Computed values

Task: estimate the r²SCAN result for Ba2FeTaO6 (barium iron tantalate) [#123] (remark: doubtful: it includes the strain energy of another functional's geometry).
Answer: formation energy -2.9 eV per atom

Task: estimate the r²SCAN result for calcite-type indium(III) borate [#167].
Answer: formation energy -2.3 eV per atom

Q: What does SevenNet-0 (machine-learned potential) give for Al8Te3Se2S3 [#99] (remark: doubtful: it relaxed to a cell whose proportions differ from the given one's by over 8%)?
A: The formation energy is -0.2 eV per atom.

Q: What does PET-OMat-S (machine-learned potential) give for KGeI3 (potassium germanium triiodide) [#160]?
A: The formation energy is -0.9 eV per atom.

Q: What does PBE give for Sr2ZrTiO6 [#123] (remark: doubtful: it includes the strain energy of another functional's geometry)?
A: The formation energy is -3.2 eV per atom.

Task: estimate the MACE-MPA-0 (machine-learned potential) result for Au2Mg [#139].
Answer: formation energy -0.5 eV per atom

Task: estimate the LDA result for AlB7N8 [#44] (remark: doubtful: it includes the strain energy of another functional's geometry).
Answer: formation energy -1.5 eV per atom

Task: estimate the PBEsol result for LaScSi [#139].
Answer: formation energy -0.6 eV per atom

Task: estimate the LDA result for Li2CaSi2O6 [R-3] (remark: doubtful: it includes the strain energy of another functional's geometry).
Answer: formation energy -2.7 eV per atom

Q: What does r²SCAN give for D023 HfAl3 [I4/mmm]?
A: The formation energy is -0.4 eV per atom.
Experiment gives it a formation enthalpy of -148 kJ/mol (powder, 300 K, high-temperature direct drop calorimetry).

Task: estimate the PBEsol result for TiNbGe2Si2 [C2] (remark: doubtful: it includes the strain energy of another functional's geometry).
Answer: formation energy -0.5 eV per atom

Task: estimate the PBE+D3(BJ) result for LiAu2 [Cmmm] (remark: doubtful: it includes the strain energy of another functional's geometry).
Answer: formation energy -0.3 eV per atom

Task: estimate the TPSS result for Sn3N4 (tritin tetranitride) [#159] (remark: doubtful: it includes the strain energy of another functional's geometry).
Answer: formation energy 0.3 eV per atom

Q: What does SevenNet-l3i5 (machine-learned potential) give for MgSn2ZnO4 [#129] (remark: doubtful: it includes the strain energy of another functional's geometry)?
A: The formation energy is -1.5 eV per atom.

Q: What does PBE give for Cd3STe2 [#164]?
A: The formation energy is -0.3 eV per atom.

Task: estimate the PET-OMat-S (machine-learned potential) result for Co2PtSi6 [#164].
Answer: formation energy -0.5 eV per atom

Task: estimate the PBE result for Fe6As2P [Imm2].
Answer: formation energy -0.2 eV per atom

Q: What does SevenNet-0 (machine-learned potential) give for B2NAs [#156] (remark: doubtful: it relaxed to a cell whose proportions differ from the given one's by over 8%)?
A: The formation energy is 0.0 eV per atom.

Task: estimate the PBEsol result for Cd3Mg3SeTe5 [#8].
Answer: formation energy -0.7 eV per atom

Q: What does PBEsol give for NiRhAl3 [#156]?
A: The formation energy is -0.7 eV per atom.

Q: What does PET-OMat-S (machine-learned potential) give for V2Nb4C3 [P-3m1]?
A: The formation energy is -0.5 eV per atom.

Q: What does SevenNet-0 (machine-learned potential) give for CaSrHf2O6 [#123]?
A: The formation energy is -3.3 eV per atom.

Task: estimate the MS2 result for rutile-type silicon(IV) oxide (remark: doubtful: it includes the strain energy of another functional's geometry).
Answer: formation energy -2.8 eV per atom
Experiment gives it a formation enthalpy of -874.4 kJ/mol (stishovite, 298 K).

Task: estimate the rSCAN result for InY2AlN4 [P3m1] (remark: doubtful: it includes the strain energy of another functional's geometry).
Answer: formation energy -1.1 eV per atom

Task: estimate the PBEsol result for ordered TaGe0.5Sn0.5 [#187].
Answer: formation energy 1.2 eV per atom

Task: estimate the PBE+U result for Li2Mn2Ge2O7 [#40].
Answer: formation energy -2.1 eV per atom

Q: What does PET-OMAD-S (machine-learned potential) give for MgLa6In [#123]?
A: The formation energy is -0.2 eV per atom.

Q: What does PET-OMat-S (machine-learned potential) give for In2Al5P2Sb5 [Cm]?
A: The formation energy is -0.2 eV per atom.

Q: What does PBEsol give for RuCoNiGe6 [P3m1]?
A: The formation energy is -0.2 eV per atom.

Task: estimate the PBE result for ordered Sc0.75Al0.25N [#47].
Answer: formation energy -1.7 eV per atom

Task: estimate the LDA result for CuAs2O4 (copper(II) metaarsenite) [#135] (remark: doubtful: it includes the strain energy of another functional's geometry).
Answer: formation energy -1.0 eV per atom

Task: estimate the r²SCAN result for SiGe [Imm2].
Answer: formation energy 0.0 eV per atom